First-principles data

monoclinic Ag3Pd2Sn [C2], at 7.5 GPa; HSE06 hybrid DFT; volume 16 Å3/atom
davemaoite (CaSiO3) [Pm-3m]; HISS; volume 9 Å3/atom; vs measured: CaSiO3 (P-1): volume = 12.18 Å³/atom (diffraction)
rhombohedral Ga4BP5 [R3m]; GFN1-xTB (tight binding); volume 20 Å3/atom
hexagonal WVS2Se2 [P-6m2]; HSE06+D3(BJ); volume 18 Å3/atom
BaYCu2Ga2 [P-3m1]; PET-OMat-S (machine-learned potential); volume 23 Å3/atom
monoclinic Cd2HgSe2Te [Cm]; HSE06 hybrid DFT; volume 31 Å3/atom
monoclinic LaPtAu2 [C2/c], at 1.5 GPa; rMS-RPBEl; volume 21 Å3/atom
monoclinic Y6AsP4Bi [C2/m], -0.8% uniaxial strain along [001]; MACE-MPA-0 (machine-learned potential); volume 24 Å3/atom
hexagonal MnRuP [P-62m]; r2SCAN meta-GGA (remark: not the ground state); volume 13 Å3/atom
orthorhombic Ca2Nb2SnGe [Cmcm], -1% uniaxial strain along [010]; r2SCAN meta-GGA; volume 23 Å3/atom
Sn2Cd3Se2Te3 [C2/m]; DFT (PBEsol); volume 26 Å3/atom
monoclinic AsSbSeTe2 [C2], at 4 GPa; DFT-LDA; volume 25 Å3/atom
orthorhombic Re5Ag3 [Cmm2]; HSE06 hybrid DFT; volume 16 Å3/atom
monoclinic Ca2IrAlO6 [C2/m]; DFT (PBEsol) (remark: doubtful); volume 11 Å3/atom
monoclinic AlNi7 [P2/m]; SevenNet-0 (machine-learned potential); volume 11 Å3/atom
trigonal Rh5Co [P-3m1], +1% biaxial strain in the (0001) plane; DFT (PBEsol); volume 13 Å3/atom